Sc<sub>4</sub>Ru<sub>3</sub>Co in Fmmm, orthorhombic was studied in r2SCAN, where its average volume per atom equals 16.0 Å³ per atom.
Within LDA, a 2D slab of AuTlBr<sub>4</sub> in C2/m, monoclinic (1 layer) is found to have a CBM depth below vacuum of 5.59 eV.
CaAg<sub>4</sub>Al<sub>6</sub> in P-6m2, hexagonal was studied in r2SCAN, where its average DOS within approximately ±0.4 eV of the Fermi level equals 0.281 states/eV per atom.
δ-AuSn in P63/mmc was studied in r2SCAN+SOC, where its average DOS within approximately ±0.4 eV of the Fermi level equals 0.335 states/eV per atom.
Within MACE-MPA-0 (machine-learned potential), Ge4LaPrPt4Sc2 in #12 is found to have a G<sub>H</sub> of 40.01 GPa, a Young's modulus (Voigt–Reuss–Hill average) of 105.9 GPa, a Γ-point frequency of the computational cell's topmost phonon branch of 239.5 cm-1, an enthalpy of mixing ΔH<sub>mix</sub> from the P-3m1 end members LaScPt<sub>2</sub>Ge<sub>2</sub> and PrScPt<sub>2</sub>Ge<sub>2</sub> of 0.726 meV per atom, a Poisson's ratio from the Hill-averaged bulk and shear moduli of 0.323 and an isotropic aggregate V<sub>P</sub> of 3.940 km/s.
Within PBEsol+SOC, β-lithium iron phosphate is found to have a largest local magnetic moment (spin contribution) of 3.605 Bohr magnetons and a magnitude of the largest atomic orbital magnetic moment of 0.144 Bohr magnetons. In experiments on LiFePO4 (olivine, orthorhombic, Pnma), the ordered moment is 4.09 μB (for Fe, quoted from earlier work).
Within HSE06+D3(BJ), In<sub>6</sub>Si<sub>6</sub>PTe<sub>17</sub> in Cm, monoclinic is found to have a theoretical largest spacing between adjacent energy levels near the Fermi level of 0.884 eV and a theoretical gap between the highest occupied and lowest unoccupied levels of 0.000 eV.
A neutral vacancy on the gallium sublattice (V<sub>Ga</sub>) in LaRu<sub>2</sub>Ga<sub>2</sub>B in P4/mmm, tetragonal (24-atom cell) was studied in r2SCAN, where its mean outward relaxation of the nearest neighbours around the defect equals 0.063 Å and its largest displacement of a host atom equals 0.083 Å.
Within HSE06, Sc<sub>2</sub>InAl<sub>2</sub>N<sub>5</sub> in Imm2, orthorhombic is found to have an a-axis lattice constant of 3.056 Å, a unit-cell parameter b of 4.419 Å, a unit cell dimension c of 15.34 Å, a calculated density of 5.269 g/cm3, a mean nearest-neighbour (NN) spacing of 2.111 Å and a minimum interatomic distance of 2.015 Å.
Within HISS, a neutral vacancy on the bismuth sublattice (V<sub>Bi</sub>) in BaPd<sub>4</sub>Bi<sub>2</sub> in P4<sub>2</sub>/mnm, tetragonal (28-atom cell) is found to have an average DOS within approximately ±0.4 eV of the Fermi level of 0.404 states/eV per atom.
Na<sub>2</sub>RaSnSe<sub>4</sub> in I-42m, tetragonal was studied in HSE06, where its E<sub>form</sub> equals -1.25 eV atom⁻¹.
KCrOsO<sub>6</sub> in P312, trigonal was studied in PBEsol (remark: not the ground state), where its average DOS within approximately ±0.2 eV of the Fermi level equals 0.573 states/eV per atom, its spin polarization near E<sub>F</sub> equals 11.50 % and its largest local magnetic moment (spin contribution) equals 1.356 Bohr magnetons.
Cerium at the lanthanum position (Ce<sub>La</sub>) in La<sub>2</sub>Rh<sub>2</sub>In in P4/mbm, tetragonal (1 in 12) was studied in PBEsol, where its average DOS within approximately ±0.4 eV of the Fermi level equals 0.709 states/eV per atom.
Within SOGGA11, IrSn in P-3m1, trigonal is found to have an average DOS within approximately ±0.4 eV of the Fermi level of 0.415 states/eV per atom.
Within r2SCAN+SOC, tellurium at the calcium position (Te<sub>Ca</sub>) in orthorhombic calcium metagermanate perovskite (1 in 8) is found to have a ΔE<sub>sub</sub> of 9.03 eV.
CrCo<sub>2</sub>In Heusler alloy was studied in PBEsol, where its a-axis lattice constant equals 5.885 Å. When CrCo2In (Fm-3m) is measured, a = 6.06 Å (powder diffraction).
A (100) slab of TaB<sub>2</sub> (tantalum diboride) in I4<sub>1</sub>/amd, tetragonal (9.5 Å film) was studied in HSE06 (remark: doubtful: it includes the strain energy of another functional's geometry), where its surface energy γ equals 2.61 J m⁻².
A neutral Al-on-Ga antisite in GaAlPSb in P-4m2 (32-atom cell) was studied in HSEsol, where its theoretical largest spacing between adjacent energy levels near the Fermi level equals 1.019 eV and its theoretical gap between the highest occupied and lowest unoccupied levels equals 1.019 eV.
Sr3Au9Ag2 in C2/m was studied in HSE06, where its average DOS within approximately ±0.4 eV of the Fermi level equals 0.237 states/eV per atom.
Within HSE06, In<sub>3</sub>GaTe<sub>3</sub>S in Cm, monoclinic is found to have a theoretical gap between the highest occupied and lowest unoccupied levels of 0.049 eV.
Within PBEsol+SOC, MoMnAs in F-43m, cubic is found to have a theoretical VBM–CBM gap of 0.00 eV.
Hg<sub>2</sub>SiTe<sub>4</sub>(101) surface in I-42m, tetragonal (16.7 Å film) was studied in HSE06, where its mean nearest-neighbour (NN) spacing equals 2.592 Å, its film thickness (nucleus to nucleus) equals 15.57 Å and its minimum interatomic distance equals 2.469 Å.
ordered Cs<sub>0.25</sub>Rb<sub>0.75</sub>Se<sub>3</sub> in P1, triclinic was studied in HSE06, where its average volume per atom equals 36.0 Å³ per atom.
YZn<sub>2</sub>Ga<sub>2</sub>(100) surface in I4/mmm, tetragonal (8.1 Å film) was studied in LDA, where its vacuum work function equals 4.38 eV.